Calculated properties

Q: What does HSE06 hybrid DFT give for InGeS₃ [#162]?
A: The atomic volume is 26 A^3/atom.

Task: estimate the r2SCAN meta-GGA result for Mg₆RhAg₅ [#71].
Answer: atomic volume 17 A^3/atom

Q: What does HSE06 hybrid DFT give for Cu₂CdSnTe₃Se [#8]?
A: The atomic volume is 29 A^3/atom.

Task: estimate the r2SCAN+rVV10 result for BaZnSbH [#129].
Answer: atomic volume 23 A^3/atom

Q: What does r2SCAN+U give for K3Mn2O8 [R-3m]?
A: The atomic volume is 15 A^3/atom.

Q: What does HSE06 hybrid DFT give for HfV₂O₆ [#60]?
A: The atomic volume is 10 A^3/atom.

Q: What does r2SCAN meta-GGA give for Cd₆PdO₈ [#225]?
A: The atomic volume is 13 A^3/atom.

Q: What does HSEsol give for tetravanadium heptoxide (V₄O₇) [#2]?
A: The atomic volume is 10 A^3/atom.
Measurements on it find a volume of 10.04 Å³/atom (diffraction).